Calculated properties

Crystal; Space group; Case; Method; Remark; Result; experimental value
ClP₂SrTa; Ima2; +2.4% equibiaxial strain in (001); DFT (PBEsol); -; "lattice constant a 9.987 angstrom; unit cell dimension b 7.107 angstrom; cell parameter along the c axis 6.500 angstrom; mass density 5.269 g/cm³; mean NN distance 2.519 angstrom; smallest first-neighbour distance of strontium 2.950 angstrom"; -
Mg4SeTe3; P3m1; -; DFT (PBEsol); -; computed band-gap energy 1.93 eV; -
BNO₂; -; freestanding sheet, uniaxially strained in-plane by +0.5%, normal to a shortest lattice vector; PBE0@PBE; doubtful; electron affinity (EA) 5.85 eV; -
GeO₄Si; P1; 50% unlike-species pairs, P1 ordering; DFT (PBE); -; mean atomic volume 16.2 Å³/atom; -
GaInS₂; R3m; using the InGaSe₂ cell parameters; PBE+D3; -; computed band-gap energy 0.42 eV; -
Sb₂Te₃; -; freestanding sheet; DFT (PBE); doubtful; computed Eg (direct) 1.017 eV; -
GeRu; Pm3̄m; using the RuSi cell parameters; r2SCAN meta-GGA; without LO-TO splitting; highest Γ-point phonon frequency 218 cm^-1; -
YIn2N3; P-3m1; -; WC; -; softest optical mode frequency at q = 0 (negative if unstable) 102.3 cm^-1; -
MnSe₂Zn; C2/m; -; DFT (PBEsol); -; "smallest first-neighbour distance of zinc 2.646 angstrom; longest Zn bond length in the first coordination shell 2.648 angstrom"; -
HfCo4P2; P42/mnm; -; DFT (PBE); -; maximum spin magnetic moment on a single atom 0.290 μB; -
NaLaZr2O6; P4/mmm; -; SevenNet-0 (machine-learned potential); -; softest optical mode frequency at q = 0 (negative if unstable) -89.82 cm^-1; -
Al₂As₄Ga₃P; R3m; -; GFN1-xTB (tight binding); -; "polycrystalline shear modulus in the Voigt-Reuss-Hill approximation 30.75 GPa; polycrystalline Young's modulus (Hill) 79.28 GPa; elastic stiffness constant C11 109.5 GPa; elastic stiffness constant C12 42.23 GPa; elastic stiffness constant C13 35.99 GPa; elastic stiffness constant C33 116.5 GPa"; -
HfO₆TaZr; P3m1; -; DFT (PBE); -; mean atomic volume 10.8 Å³/atom; -
C₂SiTi; P6₃mc; -; PET-OMAD-S (machine-learned potential); -; "elastic stiffness constant C44 49.78 GPa; ν (Hill average) 0.309; longitudinal acoustic velocity (polycrystalline average) 8.926 km/s; shear sound speed (polycrystalline) 4.692 km/s; Debye characteristic temperature from elastic data 689.4 K"; -
InN₄ScY₂; I4/mmm; -; DFT (PBE); -; "harmonic mean of the directional hole effective masses 0.263 m0; polycrystalline shear modulus in the Voigt-Reuss-Hill approximation 110.3 GPa; polycrystalline Young's modulus (Hill) 269.5 GPa; elastic stiffness constant C11 291.1 GPa; elastic stiffness constant C12 97.20 GPa"; -
BaBi₂Mg₂; P3̄m1; -1.5% equibiaxial strain in (0001); PET-OMAD-S+D3(BJ) (machine-learned potential); without LO-TO splitting; highest Γ-point phonon frequency 231 cm^-1; -
BaBiClO₂; Cmcm; -; PET-OMat-S (machine-learned potential); without LO-TO splitting; highest Γ-point phonon frequency 545 cm^-1; -
As₄Ga₅P; R3m; -1% equibiaxial strain in (0001); SevenNet-l3i5 (machine-learned potential); -; "ΔE vs. the undeformed cell 1.913 meV per atom; half-trace of the in-plane stress tensor (compression negative) -1.341 GPa"; -
CdNa₂Si; F4̄3m; -; PBE+SOC; -; mean atomic volume 21.1 Å³/atom; -
Pb2TiNbO6; P4/mmm; -; rSCAN; doubtful: it includes the strain energy of another functional's geometry; E_f -2.38 eV per atom; -
CrFeNiCu; P4mm; -; optB86b-vdW; -; "density of states within about 0.2 eV of the Fermi energy 1.032 states/eV per atom; average band velocity magnitude at EF 2.488 10⁵ m/s; spin polarization near the Fermi level -22.47 %; maximum spin magnetic moment on a single atom 2.278 μB"; -
AlBNAs; R3m; -; RPBE+D3; -; harmonic mean of the directional hole effective masses 0.308 m0; -
O₉Pb₃Ti₂Zr; Pm; +1.6% equibiaxial strain in (010); DFT (PBE); -; "ΔE vs. the undeformed cell 2.101 meV per atom; half-trace of the in-plane stress tensor (compression negative) 1.664 GPa"; -
K2GeBr6; P4/mnc; -; HSE06@PBE; -; computed Eg (direct) 1.905 eV; -
HfO₆Pb₂Ti; P4mm; -; SCAN; -; harmonic mean of the directional hole effective masses 0.538 m0; -
Co₆FeMn; P4/mmm; -; MEAM (force field); -; "elastic stiffness constant C44 103.0 GPa; ν (Hill average) 0.329; longitudinal acoustic velocity (polycrystalline average) 5.950 km/s; shear sound speed (polycrystalline) 3.006 km/s; Debye characteristic temperature from elastic data 447.9 K"; -
OZr₃; P6₃22; -; DFT (PBEsol); -; density of states within about 0.2 eV of the Fermi energy 0.703 states/eV per atom; -
O₄TiV; Pc; ε_[010] = -0.75%, uniaxial; DFT (PBEsol); -; mean atomic volume 10.0 Å³/atom; -
CdMgSTe; R3m; -1% equibiaxial strain in (112̄0); DFT (PBE); -; "ΔE vs. the undeformed cell 1.458 meV per atom; half-trace of the in-plane stress tensor (compression negative) -0.717 GPa"; -
As₃In₅P₂; R3m; -; PET-MAD-S 1.6 (machine-learned potential); -; E_f -0.37 eV per atom; -
ZrHfO4; R-3m; -; DFT (PBEsol); without LO-TO splitting; highest Γ-point phonon frequency 589 cm^-1; -
BaO₃Ti; C222₁; ε_[001] = +0.5%, uniaxial; rigid-ion Morse (force field); doubtful; mean atomic volume 13.3 Å³/atom; unstrained BaO3Ti (R3m): volume 12.83 Å³/atom (diffraction)